First-principles data

SCAN predicts that Al3BP4 (space group R3m) (at the lattice parameters of Al3BAs4) has a theoretical bandgap energy of 1.21 eV.
vdW-DF2 gives HfSn3Se8 (space group Cmmm) a theoretical bandgap energy of 0.00 eV.
revPBE+D3(BJ) gives tetragonal rutile tin(IV) oxide (at 5 GPa) a theoretical bandgap energy of 0.78 eV. In the lab, SnO2 (tetragonal, P42/mnm) at ambient pressure shows a band gap of 3.6 eV.
HSE03 gives an isolated sheet of stannous selenide (at the lattice parameters of GeSe) a theoretical bandgap energy of 1.28 eV.
vdW-DF-C09 predicts that Sn3SiSe8 (space group P-3m1) has a theoretical bandgap energy of 0.22 eV.
HSE06 predicts that SiGe (space group P6_3mc) ((11-20) in-plane biaxial strain of -4.5%, no out-of-plane cell relaxation) (remark: doubtful: so small a gap may close between the k-points) has a theoretical bandgap energy of 0.09 eV. Experiment gives Si0.5Ge0.5 (alloy, amorphous) an optical gap of 1.45 eV (film, hydrogenated a-Si,Ge:H, about 50 at.% Ge, glow discharge, Tauc plot).
LDA predicts that epsilon-FeSi (space group P213) (at 12 GPa) (remark: doubtful: the gap is so narrow that the bands may be crossed or inverted) has a theoretical bandgap energy of 0.11 eV. Experiment gives FeSi (P213) at ambient pressure a band gap of 0.06 eV (electrical transport).
WC predicts that periclase (magnesium monoxide) has a theoretical bandgap energy of 4.62 eV. In experiments on it, the band gap is 7.8 eV (rock-salt, approximate).
PBE predicts that Ta2Ir (space group I4/mcm) has a theoretical bandgap energy of 0.00 eV.
PBE+D3(BJ) gives NaSbBr2Cl2 (space group Pm) ((100) in-plane biaxial strain of +3%, no out-of-plane cell relaxation) a theoretical bandgap energy of 1.67 eV.
PBEsol gives ZrPdSi2 (space group Pmn2_1) a theoretical bandgap energy of 0.00 eV.
HSE03 predicts that La3Ge2N3O4 (space group Immm) has a theoretical bandgap energy of 1.15 eV.
r2SCAN gives SnSiGe2 (space group P3m1) (+2.4% [11-20] uniaxial strain, lateral dimensions fixed) a theoretical bandgap energy of 0.00 eV.
PBEsol predicts that SrMgFeH6 (space group F-43m) has a theoretical bandgap energy of 1.38 eV.
WC predicts that NaLaZr2O6 (space group Imm2) (+2% uniaxial strain along [010]) has a theoretical bandgap energy of 3.79 eV.
PBE predicts that LiAg5Ge2 (space group Pm) has a theoretical bandgap energy of 0.00 eV.
HSE06@PBE predicts that Ge3Si5 (space group Amm2) (+1% biaxial strain in the (100) plane) has a theoretical bandgap energy of 0.86 eV.
HSE06 predicts that MgSnTe2 (space group P4/mmm) has a theoretical bandgap energy of 0.00 eV.
GW (G0W0@PBE) predicts that aluminium trichloride (space group C2/m) (uniaxial strain ∥ [010]: +0.5%) has a theoretical bandgap energy of 7.86 eV.
GW (G0W0@PBEsol) predicts that GeSiO4 (space group C2) (at 12 GPa) has a theoretical bandgap energy of 7.05 eV.
r2SCAN gives BaMnS3 (space group P6_3/mmc) (magnetic moments reversed on every other (0001) plane) a theoretical bandgap energy of 0.30 eV.
HSEsol predicts that Pb2SnTiO6 (space group P4mm) has a theoretical bandgap energy of 3.19 eV.
GW (G0W0@LDA) predicts that HfPtS4 (space group P2/m) (+2.4% equibiaxial strain in (100)) (remark: doubtful: the step to a band edge, which was taken from another method's bands, may not hold here) has a theoretical bandgap energy of 1.27 eV.
r2SCAN gives stishovite (SiO2) (space group P42/mnm) (+3% uniaxial strain along [110]) a theoretical bandgap energy of 5.77 eV. Measurements on unstrained SiO2 (P42/mnm) find an optical gap of 8.75 eV (single crystal, 290 K, optical absorption threshold).
LDA predicts that barium aluminum niobate (space group P4/mmm) has a theoretical bandgap energy of 0.33 eV.
r2SCAN predicts that HfSnS4 (space group P-3m1) (uniaxial strain ∥ [11-20]: -0.8%) has a theoretical bandgap energy of 1.39 eV.
GW (G0W0@PBEsol) predicts that wurtzite beryllium telluride ((0001) in-plane biaxial strain of +1.5%, no out-of-plane cell relaxation) has a theoretical bandgap energy of 3.04 eV. Measurements on unstrained BeTe (zinc blende, F-43m) find a band gap of 2.8 eV (300 K, indirect, optical reflection).
r2SCAN gives Ni3SO6 (space group R3) (magnetic moments reversed on every other (10-10) plane) a theoretical bandgap energy of 1.35 eV.
GW (G0W0@PBE) predicts that CdI2-type magnesium dibromide (space group P-3m1) (+0.5% equibiaxial strain in (0001)) has a theoretical bandgap energy of 6.33 eV. Experimentally, unstrained MgBr2 (P-3m1) has a band gap of 8.2 eV.
HSE06 gives cadmium monosulfide (space group P6_3mc) (+1% equibiaxial strain in (10-10)) a theoretical bandgap energy of 2.03 eV. As measured, unstrained CdS (wurtzite, zincblende) has a band gap of 2.42 eV (300 K, direct).
PBE gives thortveitite-type cadmium diarsenate (space group C2/m) (+1.5% equibiaxial strain in (001)) a theoretical bandgap energy of 1.52 eV.
PBEsol gives GaAl3O6 (space group R3) (+1.8% [11-20]/[0001] shear strain) a theoretical bandgap energy of 4.76 eV. In the lab, GaAl3O6 (alloy, R-3c) shows a band gap of 7.88 eV (film, XPS energy-loss onset).